Computed values

Within r2SCAN, cubic ScMo(111) surface (Fd-3m, cubic) is found to have a surface energy per unit area of 1.31 J m-2.
The (110) surface of cubic perovskite CsCdF3 (Pm-3m) was studied in r2SCAN, where its surface energy per unit area equals 0.56 J m-2.
monoclinic LuAl<sub>31</sub>Sb<sub>16</sub>P<sub>16</sub>(11-1) surface (C2, monoclinic) was studied in r2SCAN, where its surface energy per unit area equals 0.78 J m-2.
rhombohedral InSbTe<sub>3</sub> (R3m, rhombohedral) was studied in r2SCAN, where its r2SCAN-calculated ε<sub>inf</sub> equals 23.85.
Within HSE06, monoclinic Ba<sub>3</sub>(UO<sub>2</sub>)<sub>2</sub>(As<sub>2</sub>O<sub>7</sub>)(AsO<sub>4</sub>)<sub>2</sub> (C2/c, monoclinic) is found to have a calculated smallest valence-to-conduction band separation at the same k-point of 4.54 eV and a calculated band-gap energy (incl. SOC) of 4.31 eV.
Ca3Pd2Ga9 (Immm) was studied in r2SCAN, where its heat of formation equals -0.60 eV/atom.
A dilute Se solute in orthorhombic TiMoN<sub>2</sub> (Pmmn, orthorhombic) was studied in r2SCAN, where its ΔH<sub>sol</sub>(Se on N site) equals 4.71 eV, its N-site substitutional solution enthalpy of Se at solute saturation equals 5.83 eV and its change in supercell volume on replacing one nitrogen atom with selenium equals 14.5 Å3.
Within r2SCAN, tetragonal Li<sub>3</sub>Ce<sub>4</sub>O<sub>4</sub>S<sub>4</sub>(116) surface (I-42m, tetragonal) (remark: may be polar) is found to have a surface energy per unit area of 0.81 J m-2.
Within HSE06 with spin-orbit coupling, monoclinic Ag<sub>2</sub>Ga<sub>2</sub>TeSe<sub>3</sub> (C2, monoclinic) is found to have a difference between the direct and fundamental band gaps (HSE06+SOC) of 0.00 eV and a decrease in the HSE06 bandgap on including SOC of 0.11 eV.
IrAsSe (P213) was studied in DD-r2SCANH with spin-orbit coupling, where its calculated E<sub>g</sub> equals 1.93 eV.
Within HSE06, monoclinic Zn<sub>2</sub>O(SO<sub>4</sub>) (C2/m, monoclinic) is found to have a calculated smallest valence-to-conduction band separation at the same k-point of 5.48 eV.
Within r2SCAN, monoclinic V<sub>2</sub>Cu(012) surface (P2<sub>1</sub>/m, monoclinic) is found to have a surface energy per unit area of 2.49 J m-2.
Within r2SCAN+rVV10, rhombohedral Te<sub>7</sub>O<sub>6</sub>F<sub>30</sub> (R-3, rhombohedral) is found to have a heat of formation of -2.00 eV/atom.
Within r2SCAN, tetragonal TaMn<sub>2</sub>Al<sub>5</sub> (I4/mmm, tetragonal) is found to have a magnetic moment per atom of 0.63 Bohr magnetons per atom.
orthorhombic distrontium cerate (Pbam, orthorhombic) was studied in r2SCAN+rVV10, where its mean surface energy of the equilibrium morphology equals 1.10 J m-2, its percentage area of the main crystallographic form in the equilibrium habit equals 31 %, its flatness of the crystal's equilibrium form equals 1, its particle elongation (Gibbs–Wulff construction) equals 1.17, its sphericity Ψ of the equilibrium particle shape equals 0.93 and its 5 nm particle formation energy equals -3.245 eV/atom.
Within r2SCAN, cubic strontium cobaltite is found to have a magnetic moment per atom of 0.60 Bohr magnetons per atom. Experiment gives it a net moment of 0.5 μB/atom (on a bulk sample).
Within r2SCANh, monoclinic Ag<sub>24</sub>Sb<sub>7</sub>AsS<sub>32</sub> (Cm, monoclinic) is found to have a heat of formation of -0.21 eV/atom.
Within r2SCAN+rVV10, rhombohedral CdAlSbTe (R3m, rhombohedral) is found to have a heat of formation of -0.36 eV/atom.
orthorhombic Mg<sub>2</sub>Cd<sub>3</sub>Se<sub>5</sub> (Cmc2<sub>1</sub>, orthorhombic) was studied in r2SCAN+rVV10, where its calculated density equals 4.73 g/cm³, its decomposition energy (negative if stable) equals 9 meV atom⁻¹ and its E<sub>coh</sub> equals 3.13 eV/atom.
Within r2SCAN, Cu2CdGeTe2Se2 (Fmm2) is found to have a bulk modulus B<sub>0</sub> of 56 GPa.
monoclinic Tm<sub>2</sub>OS<sub>2</sub> (P2<sub>1</sub>/c, monoclinic) was studied in r2SCAN, where its heat of formation equals -2.99 eV/atom.
Within HSEsol, tetragonal RuZn<sub>8</sub>Si<sub>7</sub>Sb<sub>16</sub> (I-4, tetragonal) is found to have a magnetic moment per atom of 0.00 Bohr magnetons per atom.
orthorhombic Ca<sub>2</sub>MgPd<sub>2</sub> (Immm, orthorhombic) was studied in r2SCAN, where its modulus of rigidity equals 26 GPa and its Young's modulus of elasticity equals 68 GPa.
Within the study of a defect (r2SCAN, against HSE06's band edges), a S<sub>i</sub> center in α-niobium dioxide is found to have a defect formation energy (DFE) with E<sub>F</sub> at the center of the band gap, under defect-favoring growth conditions of 3.99 eV and an interstitial formation energy at mid-gap (elemental reference) of 2.60 eV.
cubic Rh<sub>3</sub>BiH (Pm-3m, cubic) was studied in r2SCAN, where its modulus of rigidity equals 77 GPa and its Young's modulus of elasticity equals 205 GPa.
Within r2SCAN+rVV10, the (010) surface of K2NaGaP2 (Ibam) is found to have a surface energy per unit area of 0.27 J m-2.
orthorhombic Na2HoMoO4(PO4) (Ibca, No. 73) was studied in r2SCAN, where its heat of formation equals -2.72 eV/atom.
Within r2SCAN+rVV10, the (100) surface of La2GeS (I41/amd) is found to have a surface energy per unit area of 0.81 J m-2.
A H<sub>i</sub> center in orthorhombic Y<sub>3</sub>IrO (Cmcm, orthorhombic) was studied in r2SCAN, where its E<sub>bind</sub> (single H interstitial) equals 0.87 eV, its volume occupied by a single inserted H atom equals 2.3 Å3 and its total magnetic moment of the cell with one extra H atom relative to the pristine cell equals 0.00 Bohr magnetons.
Within r2SCAN+U, Ni5HfO4(BO3)2 (Pnma) is found to have a largest local moment of 1.70 Bohr magnetons, a saturation magnetization of 0.00 T and an energy of the lowest non-ferromagnetic order relative to the ferromagnetic state of -16 meV per magnetic atom.
rhombohedral Tl<sub>2</sub>CaSe<sub>2</sub> (R-3m, rhombohedral) (element: Se) was studied in r2SCAN+rVV10, where its energy to create one selenium vacancy on a crystal facet equals 3.58 eV.
Within r2SCAN+rVV10, monoclinic Li<sub>4</sub>Ba<sub>3</sub>Sn<sub>8</sub> (C2/m, monoclinic) is found to have a heat of formation of -0.61 eV/atom.